Relaxed structures from a DFT study of Ag on Si's site in Si2ON2 (Cmc21)

They can include metastable forms and reference structures, such as a clean host or a free molecule. Learned potentials proposed many of the starting structures, and made any amorphous part.

The host's own cell (Si2ON2), relaxed in HSE06 with the lattice held:
{"group": "Cmc2_1", "cell": {"a": 8.885, "b": 5.501, "c": 4.856}, "sites": [["N", "8b", 0.2195, 0.1235, 0.6559], ["O", "4a", 0, 0.2081, 0.0491], ["Si", "8b", 0.177, 0.1504, 0.0001]]}

A periodic cell (1 Ag, 32 N, 16 O and 31 Si atoms, charge +1, net moment 2 μB), relaxed in HSE06 with forces of up to 0.14 eV/Å left:
80
Lattice="8.8846 -5.5009 0 -8.8846 -5.5009 0 0 -5.5009 -9.712" pbc="T T T"
Si -2.96 -12.858 -9.692
Si -1.554 -10.174 -9.694
Si -2.818 -7.418 -9.706
O 4.478 -12.604 -9.551
Si 7.152 -10.087 -9.575
O -4.533 -12.446 -9.496
O 0.025 -9.878 -9.46
N 2.554 -14.382 -8.954
N 1.954 -11.728 -8.981
N 2.524 -8.981 -8.985
N 1.76 -6.381 -9.014
O -0.35 -15.019 -8.928
N -1.982 -11.665 -8.932
N 6.891 -11.652 -8.914
N -2.45 -8.913 -8.939
N 6.104 -8.893 -8.931
Si 1.567 -11.865 -7.298
Si -1.57 -11.824 -7.269
Si -2.827 -9.074 -7.271
Si 2.842 -9.1 -7.285
Si 1.512 -6.361 -7.269
Si -1.621 -6.292 -7.25
Si -5.977 -9.117 -7.246
Si 5.938 -9.036 -7.221
O 0 -12.18 -7.067
O -4.412 -9.449 -7.099
O -0.048 -6.637 -7.006
O 4.387 -9.388 -6.927
N 2.507 -13.109 -6.554
N -6.918 -10.362 -6.57
N 1.924 -10.352 -6.561
N 2.464 -7.586 -6.551
N -2.504 -13.037 -6.494
N -1.906 -10.305 -6.501
N 6.87 -10.296 -6.499
N -2.509 -7.566 -6.506
Si 1.603 -10.207 -4.874
Si -5.985 -7.482 -4.885
Si 2.9 -7.44 -4.891
Si 1.573 -4.718 -4.885
Si -1.573 -4.646 -4.85
Si -1.526 -10.143 -4.83
Si -2.853 -7.41 -4.83
Si 6.04 -7.373 -4.816
O 0.016 -4.367 -4.658
O 0.052 -9.848 -4.582
O -4.435 -7.139 -4.603
O 4.455 -7.072 -4.614
N 1.944 -11.757 -4.176
N 2.587 -8.975 -4.168
N -6.346 -9.004 -4.145
N -2.427 -8.895 -4.061
N 6.462 -8.874 -4.077
N 1.929 -6.231 -4.137
N -1.965 -6.144 -4.08
N -1.931 -11.628 -4.045
Si 2.999 -9.096 -2.507
Si -7.239 -6.419 -2.505
Si 1.551 -6.39 -2.471
Si 2.917 -3.68 -2.475
Si -2.832 -9.056 -2.398
Si -1.58 -6.318 -2.413
Si 7.375 -6.266 -2.38
Si -2.76 -3.527 -2.411
O 0.07 -12.076 -2.166
O -4.395 -9.467 -2.202
O 4.554 -9.288 -2.168
O -0.013 -6.699 -2.197
N 2.205 -10.451 -1.881
N -6.388 -7.689 -1.724
N 2.484 -7.632 -1.718
N 1.977 -4.9 -1.696
N -1.895 -4.803 -1.655
N -1.864 -10.253 -1.588
N -2.536 -7.533 -1.64
N 6.506 -7.538 -1.638
Ag 1.115 -10.081 -0.324
Si 2.922 -7.368 -0.085
Si 2.87 -1.998 -0.072
Si 1.575 -4.717 -0.035

A periodic cell (1 Ag, 32 N, 16 O and 31 Si atoms, charge -4, net moment 1 μB), relaxed in HSE06:
80
Lattice="8.8846 -5.5009 0 -8.8846 -5.5009 0 0 -5.5009 -9.712" pbc="T T T"
Si -1.57 -10.222 -9.697
O 4.516 -12.487 -9.58
O -4.523 -12.447 -9.566
Si 7.359 -10.116 -9.582
O 0.017 -9.916 -9.476
N 6.098 -8.974 -9.09
N 2.716 -14.38 -8.965
N -1.961 -11.744 -8.967
N 2.016 -11.681 -9
N 6.978 -11.745 -8.981
N -2.499 -8.978 -8.966
N 2.567 -8.959 -9.019
N 1.755 -6.327 -8.963
O 7.891 -9.875 -7.871
Si -5.938 -9.092 -7.357
Si -1.511 -11.881 -7.307
Si 1.674 -11.829 -7.327
Si 6.185 -9.188 -7.344
Si -2.811 -9.077 -7.269
Si 2.945 -9.032 -7.335
Si 1.543 -6.316 -7.346
Si -1.501 -6.124 -7.3
O 0.083 -12.099 -7.12
O 4.51 -9.196 -7.069
O -4.37 -9.406 -6.956
O 0.004 -6.581 -6.841
N 2.546 -13.085 -6.556
N -6.861 -10.325 -6.557
N 2.054 -10.32 -6.571
N 2.471 -7.565 -6.554
N -2.312 -13.169 -6.521
N -1.912 -10.377 -6.548
N -2.373 -7.601 -6.546
N 6.446 -10.553 -6.26
Si -1.522 -10.206 -4.877
Si 1.66 -10.181 -4.89
Si -5.991 -7.46 -4.899
Si -2.813 -7.451 -4.904
Si 6.076 -7.468 -4.89
Si 2.908 -7.416 -4.922
Si 1.554 -4.694 -4.928
Si -1.661 -4.752 -4.815
O 0.061 -9.88 -4.702
O 4.499 -7.084 -4.724
O -0.05 -4.42 -4.739
O -4.405 -7.201 -4.632
N 1.972 -11.724 -4.191
N 2.585 -8.917 -4.171
N -1.926 -11.705 -4.117
N -2.431 -8.963 -4.111
N -6.445 -8.944 -4.13
N 1.973 -6.182 -4.127
N 6.421 -8.939 -4.048
N -1.929 -6.251 -4.027
Si 2.855 -9.104 -2.457
Si -7.316 -6.287 -2.488
Si 2.848 -3.552 -2.461
Si -2.853 -9.13 -2.436
Si -1.553 -6.385 -2.387
Si 1.618 -6.337 -2.449
Si 7.325 -6.338 -2.425
Si -2.863 -3.601 -2.401
O 0.002 -12.233 -2.305
O -4.457 -9.392 -2.29
O 4.453 -9.414 -2.192
O 0.037 -6.661 -2.174
N 1.844 -10.276 -1.942
N -1.99 -10.374 -1.665
N -6.409 -7.559 -1.722
N -2.508 -7.604 -1.678
N 6.441 -7.617 -1.67
N 2.573 -7.544 -1.724
N -1.941 -4.864 -1.655
N 1.941 -4.81 -1.705
Ag 0.824 -9.769 -0.009
Si 2.956 -7.452 -0.024
Si -2.992 -7.442 -0.026
Si 1.618 -4.68 -0.017
Si -2.827 -1.935 -0.004
Si 2.769 -1.853 -0.017

A periodic cell (1 Ag, 32 N, 16 O and 31 Si atoms, charge -5), relaxed in HSE06:
80
Lattice="8.8846 -5.5009 0 -8.8846 -5.5009 0 0 -5.5009 -9.712" pbc="T T T"
Si -1.574 -10.219 -9.679
Si -2.784 -7.384 -9.702
Si -1.396 -15.521 -9.557
O -4.531 -12.463 -9.584
O 4.542 -12.453 -9.614
O 0.021 -9.939 -9.462
N 6.102 -8.976 -9.058
N -1.986 -11.734 -8.953
N 2.027 -11.701 -9.011
N 7.001 -11.693 -8.959
N -2.484 -8.952 -8.958
N 2.564 -8.977 -9.029
N -6.078 -8.894 -8.991
N 1.756 -6.342 -8.974
O 7.797 -9.861 -7.706
Si -5.925 -9.107 -7.377
Si 1.518 -6.315 -7.367
Si -1.525 -11.891 -7.3
Si 1.664 -11.846 -7.342
Si 6.174 -9.215 -7.316
Si -2.803 -9.071 -7.264
Si 2.927 -9.036 -7.342
Si -1.529 -6.071 -7.274
O 0.074 -12.115 -7.131
O 4.484 -9.184 -7.059
O -4.362 -9.42 -6.941
O -0.014 -6.56 -6.834
N 2.542 -13.101 -6.575
N -6.863 -10.331 -6.574
N 2.034 -10.332 -6.585
N 2.442 -7.572 -6.562
N -2.336 -13.167 -6.508
N -1.9 -10.374 -6.547
N -2.377 -7.601 -6.538
N -2.56 -5.095 -6.185
Si -1.527 -10.196 -4.872
Si 1.655 -10.192 -4.898
Si -6.01 -7.478 -4.915
Si 6.077 -7.463 -4.881
Si -2.829 -7.439 -4.904
Si 2.902 -7.426 -4.938
Si 1.532 -4.712 -4.949
Si -1.694 -4.765 -4.801
O -0.072 -4.448 -4.757
O 0.061 -9.869 -4.692
O 4.492 -7.09 -4.719
O -4.429 -7.216 -4.63
N 1.946 -11.745 -4.218
N 2.598 -8.931 -4.189
N -1.923 -11.701 -4.125
N -6.475 -8.959 -4.146
N -2.444 -8.954 -4.117
N 1.963 -6.196 -4.14
N 6.45 -8.922 -4.028
N -1.945 -6.258 -3.997
Si 2.907 -9.112 -2.478
Si 1.617 -6.357 -2.459
Si -7.299 -6.292 -2.497
Si 2.825 -3.567 -2.478
Si -2.868 -9.139 -2.437
Si -1.556 -6.4 -2.365
Si 7.324 -6.306 -2.421
Si -2.812 -3.582 -2.381
O 0.01 -12.181 -2.318
O -4.481 -9.382 -2.32
O 4.503 -9.373 -2.2
O 0.039 -6.675 -2.183
N 1.986 -10.326 -1.951
N -2.048 -10.383 -1.688
N -6.434 -7.589 -1.73
N -2.523 -7.61 -1.669
N 2.595 -7.55 -1.745
N 1.932 -4.83 -1.714
N 6.499 -7.612 -1.648
N -1.92 -4.866 -1.639
Ag 0.861 -9.628 -0.092
Si -2.994 -7.464 -0.01
Si 2.994 -7.457 -0.041
Si 1.619 -4.7 -0.023
Si 2.762 -1.865 -0.028

A periodic cell (1 Ag, 32 N, 16 O and 31 Si atoms, net moment 3 μB), relaxed in HSE06 with forces of up to 0.10 eV/Å left:
80
Lattice="8.8846 -5.5009 0 -8.8846 -5.5009 0 0 -5.5009 -9.712" pbc="T T T"
Si -1.565 -10.169 -9.7
Si 7.127 -10.092 -9.672
O 4.509 -12.455 -9.564
O -4.526 -12.46 -9.538
O 0.016 -9.884 -9.452
O -0.399 -14.847 -9.232
N -1.984 -11.674 -8.951
N 1.956 -11.728 -8.976
N 2.549 -8.994 -8.978
N 6.086 -8.915 -8.958
N 1.762 -6.424 -8.954
N 6.967 -11.648 -8.949
N -6.047 -8.895 -8.938
N -2.48 -8.908 -8.945
Si 1.579 -11.88 -7.301
Si -1.559 -11.83 -7.289
Si -5.913 -9.11 -7.263
Si -2.818 -9.067 -7.261
Si 2.838 -9.107 -7.279
Si 1.543 -6.361 -7.271
Si -1.581 -6.279 -7.27
Si 5.931 -9.045 -7.246
O 0.004 -12.21 -7.078
O -4.361 -9.435 -6.917
O 4.39 -9.401 -6.912
O -0.028 -6.589 -6.94
N -6.886 -10.351 -6.567
N 1.913 -10.357 -6.551
N 2.524 -13.105 -6.54
N -2.517 -13.039 -6.525
N -1.86 -10.3 -6.532
N 6.895 -10.28 -6.53
N 2.46 -7.604 -6.53
N -2.491 -7.541 -6.53
Si -1.532 -10.15 -4.85
Si 1.595 -10.203 -4.865
Si -5.996 -7.465 -4.877
Si -2.858 -7.402 -4.857
Si 2.885 -7.44 -4.881
Si 1.585 -4.706 -4.894
Si -1.567 -4.646 -4.868
Si 6.025 -7.388 -4.847
O 0.018 -4.362 -4.671
O 0.037 -9.848 -4.574
O -4.436 -7.121 -4.602
O 4.448 -7.083 -4.62
N 1.927 -11.747 -4.157
N 2.564 -8.962 -4.154
N -1.948 -11.643 -4.089
N -6.373 -8.978 -4.131
N -2.452 -8.901 -4.1
N 6.44 -8.889 -4.095
N 1.939 -6.214 -4.122
N -1.959 -6.146 -4.097
Si 2.946 -9.083 -2.485
Si -7.308 -6.398 -2.484
Si 2.867 -3.636 -2.459
Si -2.875 -9.059 -2.441
Si 1.566 -6.374 -2.449
Si -1.575 -6.325 -2.427
Si 7.32 -6.293 -2.418
Si -2.805 -3.556 -2.426
O 0.004 -12.112 -2.197
O -4.44 -9.419 -2.223
O 4.51 -9.355 -2.196
O -0.008 -6.689 -2.207
N 2.054 -10.39 -1.892
N -1.972 -10.299 -1.652
N -6.427 -7.647 -1.705
N 2.505 -7.609 -1.692
N 6.457 -7.564 -1.66
N -2.531 -7.549 -1.669
N 1.951 -4.872 -1.686
N -1.909 -4.811 -1.665
Ag 1.369 -10.042 -0.035
Si -2.966 -7.365 -0.008
Si 2.96 -7.399 -0.034
Si 1.583 -4.72 -0.011
Si 2.835 -1.968 -0.04
Si -2.824 -1.896 -0.003

A periodic cell (32 N, 16 O and 32 Si atoms), relaxed in DD-RSH-CAM:
80
Lattice="8.8846 -5.5009 0 -8.8846 -5.5009 0 0 -5.5009 -9.712" pbc="T T T"
Si -2.865 -12.936 -9.708
Si 2.865 -12.936 -9.708
Si -7.308 -10.186 -9.708
Si -1.577 -10.186 -9.709
Si 1.577 -10.186 -9.708
Si 7.308 -10.186 -9.709
Si -2.865 -7.435 -9.708
Si 2.865 -7.436 -9.708
O 0 -15.431 -9.51
O -4.442 -12.681 -9.51
O 4.443 -12.681 -9.51
O 0 -9.93 -9.51
N -2.453 -14.425 -8.94
N 2.454 -14.425 -8.94
N -6.895 -11.675 -8.94
N -1.989 -11.674 -8.94
N 1.989 -11.675 -8.94
N 6.896 -11.675 -8.94
N -2.453 -8.924 -8.94
N 2.453 -8.924 -8.94
Si -1.577 -11.818 -7.28
Si 1.577 -11.818 -7.281
Si -6.02 -9.067 -7.28
Si -2.866 -9.067 -7.281
Si 2.865 -9.067 -7.28
Si 6.019 -9.067 -7.281
Si -1.577 -6.317 -7.28
Si 1.577 -6.317 -7.281
O 0 -12.074 -7.082
O -4.443 -9.323 -7.082
O 4.442 -9.323 -7.082
O 0 -6.573 -7.082
N -2.454 -13.08 -6.512
N 2.453 -13.079 -6.512
N -6.896 -10.329 -6.512
N -1.989 -10.329 -6.512
N 1.989 -10.329 -6.512
N 6.895 -10.329 -6.512
N -2.454 -7.579 -6.512
N 2.453 -7.578 -6.512
Si -1.577 -10.186 -4.852
Si 1.577 -10.186 -4.852
Si -6.019 -7.436 -4.852
Si -2.865 -7.435 -4.852
Si 2.866 -7.436 -4.852
Si 6.019 -7.435 -4.852
Si -1.577 -4.685 -4.853
Si 1.577 -4.685 -4.852
O 0 -9.93 -4.654
O -4.442 -7.179 -4.654
O 4.442 -7.18 -4.654
O 0 -4.429 -4.654
N -1.989 -11.675 -4.084
N 1.989 -11.675 -4.084
N -6.431 -8.924 -4.084
N -2.453 -8.924 -4.084
N 2.453 -8.924 -4.084
N 6.432 -8.924 -4.084
N -1.989 -6.174 -4.084
N 1.989 -6.174 -4.084
Si -2.865 -9.067 -2.425
Si 2.865 -9.067 -2.424
Si -7.308 -6.317 -2.425
Si -1.577 -6.317 -2.424
Si 1.577 -6.317 -2.424
Si 7.307 -6.317 -2.424
Si -2.865 -3.566 -2.424
Si 2.865 -3.567 -2.424
O 0 -12.074 -2.226
O -4.442 -9.323 -2.226
O 4.442 -9.323 -2.226
O 0 -6.573 -2.226
N -1.989 -10.329 -1.656
N 1.989 -10.329 -1.656
N -6.431 -7.579 -1.656
N -2.454 -7.579 -1.656
N 2.453 -7.579 -1.656
N 6.431 -7.579 -1.656
N -1.989 -4.828 -1.656
N 1.989 -4.828 -1.656

The host's own cell (Si2ON2), relaxed in DD-RSH-CAM with the lattice held:
{"group": "Cmc2_1", "cell": {"a": 8.885, "b": 5.501, "c": 4.856}, "sites": [["N", "8b", 0.2231, 0.1225, 0.6586], ["O", "4a", 0, 0.1959, 0.0422], ["Si", "8b", 0.1775, 0.1487, 0.0008]]}

A periodic cell (1 Ag, 32 N, 16 O and 31 Si atoms, charge +1, net moment 2 μB), relaxed in DD-RSH-CAM:
80
Lattice="8.8846 -5.5009 0 -8.8846 -5.5009 0 0 -5.5009 -9.712" pbc="T T T"
Si -2.964 -12.87 -9.686
Si -1.549 -10.195 -9.681
Si -2.802 -7.435 -9.697
O 4.501 -12.659 -9.6
Si 7.105 -10.086 -9.571
O -4.535 -12.475 -9.541
O 0.033 -9.956 -9.48
O -0.412 -15.029 -8.961
N 1.986 -11.739 -8.974
N 2.514 -8.995 -8.971
N 1.846 -6.351 -8.966
N 2.658 -14.409 -8.949
N -2.009 -11.67 -8.913
N 6.855 -11.648 -8.903
N -2.41 -8.916 -8.919
N 6.062 -8.897 -8.919
Si 1.571 -11.867 -7.303
Si -1.571 -11.826 -7.259
Si -5.951 -9.097 -7.254
Si -2.808 -9.065 -7.256
Si 2.837 -9.096 -7.276
Si -1.615 -6.279 -7.254
Si 1.529 -6.34 -7.251
Si 5.925 -9.033 -7.215
O 0.002 -12.13 -7.097
O -4.388 -9.377 -7.085
O -0.037 -6.562 -7.057
O 4.376 -9.325 -6.909
N -6.868 -10.357 -6.551
N 1.943 -10.361 -6.557
N -2.478 -13.051 -6.481
N 2.482 -13.113 -6.543
N -1.926 -10.318 -6.486
N 6.841 -10.302 -6.49
N -2.457 -7.568 -6.488
N 2.428 -7.596 -6.531
Si 1.59 -10.218 -4.891
Si -5.989 -7.488 -4.895
Si 2.89 -7.444 -4.892
Si -1.573 -4.664 -4.851
Si 1.583 -4.717 -4.883
Si -1.541 -10.159 -4.822
Si -2.847 -7.419 -4.828
Si 6.043 -7.396 -4.813
O 0.016 -4.436 -4.695
O 0.04 -9.909 -4.606
O -4.433 -7.196 -4.637
O 4.453 -7.159 -4.631
N 1.947 -11.76 -4.193
N 2.536 -8.967 -4.154
N -6.39 -8.98 -4.122
N 6.493 -8.881 -4.062
N 1.97 -6.215 -4.122
N -1.988 -6.145 -4.063
N -1.968 -11.634 -4.034
N -2.412 -8.896 -4.049
Si 3.033 -9.03 -2.532
Si -7.261 -6.445 -2.544
Si 1.567 -6.367 -2.464
Si 2.898 -3.653 -2.466
Si -2.843 -9.049 -2.396
Si -1.573 -6.323 -2.406
Si 7.346 -6.258 -2.376
Si -2.74 -3.539 -2.405
O 0.061 -11.973 -2.207
O -4.416 -9.377 -2.228
O 4.562 -9.277 -2.197
O 0.001 -6.645 -2.226
N 2.199 -10.421 -1.94
N -6.425 -7.659 -1.702
N 2.487 -7.619 -1.709
N 1.993 -4.886 -1.684
N -1.942 -10.276 -1.577
N 6.545 -7.564 -1.624
N -2.504 -7.546 -1.625
N -1.916 -4.821 -1.635
Ag 1.044 -10.053 -0.364
Si 2.942 -7.401 -0.06
Si 1.591 -4.74 -0.021
Si 2.866 -2.018 -0.045

A periodic cell (1 Ag, 32 N, 16 O and 31 Si atoms, net moment 1 μB), relaxed in DD-RSH-CAM with forces of up to 0.11 eV/Å left:
80
Lattice="8.8846 -5.5009 0 -8.8846 -5.5009 0 0 -5.5009 -9.712" pbc="T T T"
Si -2.97 -12.862 -9.693
Si -1.561 -10.171 -9.689
Si -2.83 -7.413 -9.698
O 4.473 -12.635 -9.591
Si 7.153 -10.08 -9.557
O -4.538 -12.495 -9.548
O 0.025 -9.943 -9.501
N 1.977 -11.728 -8.982
N 2.504 -8.978 -8.984
N -6.154 -8.947 -8.986
N 1.732 -6.446 -8.999
O -0.356 -15.09 -8.915
N -2.016 -11.652 -8.924
N 6.839 -11.639 -8.894
N -2.426 -8.899 -8.919
N 6.108 -8.879 -8.924
Si 1.573 -11.858 -7.312
Si -1.574 -11.808 -7.271
Si -5.975 -9.102 -7.288
Si -2.832 -9.053 -7.256
Si 2.83 -9.08 -7.291
Si 1.503 -6.344 -7.285
Si 5.933 -9.016 -7.226
Si -1.623 -6.27 -7.248
O -0.002 -12.105 -7.105
O -4.405 -9.355 -7.055
O -0.057 -6.559 -7.001
O 4.379 -9.298 -6.944
N 2.468 -13.116 -6.551
N -6.887 -10.362 -6.577
N 1.957 -10.357 -6.559
N -2.47 -13.036 -6.485
N -1.938 -10.306 -6.491
N 6.828 -10.29 -6.486
N -2.47 -7.558 -6.488
N 2.411 -7.591 -6.539
Si 1.61 -10.216 -4.881
Si -6.001 -7.493 -4.899
Si 2.889 -7.451 -4.898
Si -1.576 -4.65 -4.852
Si 1.582 -4.727 -4.903
Si -1.532 -10.147 -4.829
Si -2.855 -7.416 -4.828
Si 6.044 -7.377 -4.817
O 4.455 -7.133 -4.663
O 0.015 -4.439 -4.7
O 0.048 -9.907 -4.632
O -4.439 -7.208 -4.643
N 1.967 -11.754 -4.183
N 2.549 -8.963 -4.161
N -6.386 -8.997 -4.141
N 6.507 -8.858 -4.067
N 1.968 -6.219 -4.127
N -2.006 -6.131 -4.067
N -1.964 -11.616 -4.033
N -2.397 -8.885 -4.045
Si 2.98 -9.091 -2.503
Si -7.223 -6.381 -2.509
Si 1.563 -6.374 -2.468
Si 2.902 -3.655 -2.479
Si -2.833 -9.046 -2.391
Si -1.587 -6.299 -2.411
Si 7.374 -6.246 -2.372
Si -2.759 -3.505 -2.412
O 4.553 -9.201 -2.25
O 0.076 -11.987 -2.208
O -4.404 -9.393 -2.244
O -0.014 -6.617 -2.241
N 2.257 -10.456 -1.866
N -6.42 -7.682 -1.73
N 2.445 -7.638 -1.706
N 2.001 -4.894 -1.694
N -1.909 -10.256 -1.572
N -2.502 -7.533 -1.63
N 6.542 -7.536 -1.62
N -1.938 -4.798 -1.642
Ag 1.128 -10.064 -0.328
Si 2.911 -7.428 -0.065
Si 2.846 -1.99 -0.079
Si 1.589 -4.731 -0.033

A periodic cell (1 Ag, 32 N, 16 O and 31 Si atoms, charge -2, net moment 1 μB), relaxed in DD-RSH-CAM with forces of up to 0.14 eV/Å left:
80
Lattice="8.8846 -5.5009 0 -8.8846 -5.5009 0 0 -5.5009 -9.712" pbc="T T T"
Si -3.007 -12.873 -9.693
O 4.497 -12.497 -9.659
Si -1.567 -10.169 -9.683
Si -2.843 -7.391 -9.7
O -4.556 -12.497 -9.57
Si 7.152 -10.073 -9.555
O 0.021 -9.95 -9.495
N 1.982 -11.725 -8.982
N 2.559 -9.022 -8.987
N 1.738 -6.428 -8.965
O -0.416 -15.039 -8.89
N -2.03 -11.658 -8.926
N 6.866 -11.645 -8.894
N -6.129 -8.879 -8.948
N -2.453 -8.896 -8.923
N 6.044 -8.9 -8.936
Si 1.594 -11.877 -7.32
Si -1.563 -11.811 -7.279
Si -5.947 -9.093 -7.344
Si 2.821 -9.08 -7.295
Si 1.524 -6.327 -7.344
Si -2.838 -9.048 -7.247
Si 5.914 -9.02 -7.235
Si -1.587 -6.258 -7.249
O 0.004 -12.107 -7.111
O -4.378 -9.35 -6.942
O 4.372 -9.289 -6.9
O -0.042 -6.5 -6.929
N -6.845 -10.36 -6.564
N 1.957 -10.366 -6.56
N 2.482 -13.115 -6.538
N -2.465 -13.039 -6.494
N -1.917 -10.302 -6.5
N 6.81 -10.289 -6.484
N -2.442 -7.552 -6.487
N 2.398 -7.597 -6.541
Si 1.627 -10.225 -4.88
Si -6.003 -7.497 -4.899
Si 2.874 -7.452 -4.913
Si 1.602 -4.726 -4.921
Si -1.568 -4.648 -4.86
Si -1.526 -10.153 -4.833
Si -2.847 -7.413 -4.832
Si 6.037 -7.379 -4.829
O 4.452 -7.137 -4.679
O 0.02 -4.436 -4.709
O 0.052 -9.924 -4.632
O -4.429 -7.214 -4.638
N 1.972 -11.761 -4.19
N 2.554 -8.957 -4.171
N -6.393 -8.99 -4.125
N -2.383 -8.883 -4.05
N 6.511 -8.856 -4.07
N 1.973 -6.215 -4.122
N -2.004 -6.125 -4.063
N -1.989 -11.613 -4.04
Si 2.953 -9.087 -2.495
Si -7.234 -6.358 -2.505
Si 1.59 -6.368 -2.456
Si 2.878 -3.622 -2.457
Si -2.84 -9.049 -2.396
Si -1.58 -6.304 -2.406
Si 7.367 -6.257 -2.378
Si -2.772 -3.511 -2.414
O 0.051 -12.048 -2.286
O -4.414 -9.373 -2.264
O 4.545 -9.227 -2.269
O -0.005 -6.608 -2.247
N 2.185 -10.419 -1.923
N -6.44 -7.658 -1.708
N 2.484 -7.611 -1.71
N 1.989 -4.876 -1.688
N -1.934 -10.271 -1.578
N -2.502 -7.537 -1.631
N 6.536 -7.548 -1.624
N -1.94 -4.8 -1.64
Ag 1.165 -10.066 -0.245
Si 2.939 -7.464 -0.024
Si 1.609 -4.734 -0.014
Si 2.769 -1.948 -0.018

A periodic cell (1 Ag, 32 N, 16 O and 31 Si atoms, charge -3), relaxed in DD-RSH-CAM with forces of up to 0.13 eV/Å left:
80
Lattice="8.8846 -5.5009 0 -8.8846 -5.5009 0 0 -5.5009 -9.712" pbc="T T T"
Si -3.008 -12.892 -9.706
O 4.505 -12.458 -9.691
Si -1.57 -10.182 -9.687
Si -2.853 -7.404 -9.709
O -4.542 -12.48 -9.604
Si 7.166 -10.091 -9.54
O 0.018 -9.947 -9.496
N 1.987 -11.721 -8.981
N 2.566 -9.012 -8.989
N 5.997 -8.925 -8.967
N -2.01 -11.683 -8.936
N 6.87 -11.678 -8.901
N -6.032 -8.867 -8.937
N -2.475 -8.917 -8.927
N 1.788 -6.398 -8.949
O -0.53 -15.094 -8.672
Si 1.54 -6.306 -7.361
Si 1.612 -11.871 -7.315
Si -1.546 -11.832 -7.287
Si -5.922 -9.091 -7.344
Si 2.822 -9.062 -7.293
Si 5.92 -9.04 -7.256
Si -1.565 -6.254 -7.264
Si -2.833 -9.06 -7.241
O 0.021 -12.114 -7.107
O -4.362 -9.368 -6.891
O 4.374 -9.283 -6.897
O -0.027 -6.508 -6.927
N 1.958 -10.354 -6.555
N -6.842 -10.343 -6.556
N -2.452 -13.059 -6.506
N 2.502 -13.11 -6.538
N -1.899 -10.32 -6.511
N 6.779 -10.318 -6.471
N -2.424 -7.565 -6.491
N 2.409 -7.579 -6.536
Si 1.639 -10.219 -4.861
Si -6.003 -7.493 -4.898
Si 2.881 -7.436 -4.917
Si -1.577 -4.663 -4.862
Si 1.602 -4.716 -4.921
Si -1.516 -10.168 -4.839
Si -2.841 -7.427 -4.84
Si 6.04 -7.392 -4.838
O 4.463 -7.116 -4.687
O 0.012 -4.435 -4.707
O 0.056 -9.917 -4.635
O -4.422 -7.214 -4.64
N 1.957 -11.773 -4.202
N 2.57 -8.936 -4.188
N -6.395 -8.982 -4.12
N -2.389 -8.905 -4.054
N 6.488 -8.876 -4.073
N 1.978 -6.201 -4.121
N -1.99 -6.146 -4.062
N -1.98 -11.629 -4.049
Si 2.917 -9.087 -2.495
Si 1.605 -6.354 -2.452
Si -7.258 -6.329 -2.497
Si -2.836 -9.07 -2.393
Si -1.569 -6.317 -2.406
Si 7.366 -6.28 -2.378
Si 2.874 -3.596 -2.449
Si -2.801 -3.531 -2.415
O 0.033 -12.115 -2.31
O -4.417 -9.362 -2.264
O 4.519 -9.254 -2.264
O 0.008 -6.598 -2.244
N 2.072 -10.364 -1.997
N -6.435 -7.631 -1.708
N 2.514 -7.58 -1.718
N 1.983 -4.855 -1.687
N -1.941 -10.296 -1.573
N -2.481 -7.557 -1.638
N 6.524 -7.573 -1.633
N -1.949 -4.817 -1.645
Ag 1.053 -9.873 -0.235
Si 2.957 -7.463 -0.026
Si 1.616 -4.724 -0.009
Si 2.769 -1.914 -0.012

A periodic cell (1 Ag, 32 N, 16 O and 31 Si atoms, charge -4, net moment 1 μB), relaxed in DD-RSH-CAM with forces of up to 0.16 eV/Å left:
80
Lattice="8.8846 -5.5009 0 -8.8846 -5.5009 0 0 -5.5009 -9.712" pbc="T T T"
Si -1.566 -10.223 -9.698
O 4.511 -12.56 -9.628
O -4.526 -12.489 -9.616
Si 7.314 -10.121 -9.568
O 0.022 -9.965 -9.514
N 6.101 -8.95 -9.08
N -1.986 -11.73 -8.958
N 2.039 -11.678 -8.986
N 6.926 -11.736 -8.971
N -2.465 -8.968 -8.953
N 2.549 -8.965 -9.004
N 2.676 -14.36 -8.934
N 1.804 -6.333 -8.939
O 7.865 -9.904 -7.903
Si -1.518 -11.865 -7.306
Si 1.667 -11.829 -7.323
Si 6.173 -9.174 -7.339
Si -5.945 -9.083 -7.346
Si -2.808 -9.057 -7.263
Si 2.944 -9.038 -7.326
Si 1.556 -6.318 -7.337
Si -1.5 -6.094 -7.307
O 0.073 -12.05 -7.152
O 4.508 -9.183 -7.079
O -4.37 -9.347 -6.982
O 0.007 -6.545 -6.885
N 2.069 -10.33 -6.559
N -2.303 -13.162 -6.518
N 2.506 -13.095 -6.536
N -1.934 -10.372 -6.536
N -6.838 -10.337 -6.54
N -2.36 -7.59 -6.534
N 2.457 -7.58 -6.539
N 6.466 -10.524 -6.254
Si -1.525 -10.209 -4.872
Si 1.658 -10.198 -4.885
Si -5.995 -7.473 -4.894
Si -2.816 -7.455 -4.901
Si 6.08 -7.472 -4.887
Si 2.908 -7.434 -4.916
Si 1.564 -4.709 -4.919
Si -1.65 -4.753 -4.807
O 0.06 -9.943 -4.716
O -4.408 -7.253 -4.663
O 4.5 -7.151 -4.739
O -0.039 -4.48 -4.742
N 1.995 -11.73 -4.181
N 2.554 -8.919 -4.163
N -1.957 -11.695 -4.107
N -2.405 -8.953 -4.1
N -6.461 -8.948 -4.118
N 2.002 -6.187 -4.115
N 6.464 -8.928 -4.041
N -1.966 -6.239 -4.018
Si 2.866 -9.1 -2.461
Si -7.304 -6.287 -2.486
Si 2.846 -3.554 -2.457
Si -2.852 -9.113 -2.435
Si -1.556 -6.369 -2.39
Si 1.619 -6.337 -2.446
Si 7.322 -6.319 -2.422
Si -2.845 -3.583 -2.403
O 0.002 -12.149 -2.331
O -4.453 -9.325 -2.312
O 4.47 -9.332 -2.233
O 0.033 -6.603 -2.215
N 1.927 -10.306 -1.932
N -2.026 -10.371 -1.653
N -6.453 -7.583 -1.709
N -2.478 -7.602 -1.67
N 2.528 -7.563 -1.709
N 6.485 -7.617 -1.66
N 1.979 -4.828 -1.693
N -1.963 -4.862 -1.646
Ag 0.815 -9.818 -0.03
Si 2.944 -7.465 -0.018
Si -2.993 -7.434 -0.032
Si 1.625 -4.693 -0.013
Si -2.828 -1.947 -0.009
Si 2.771 -1.871 -0.017
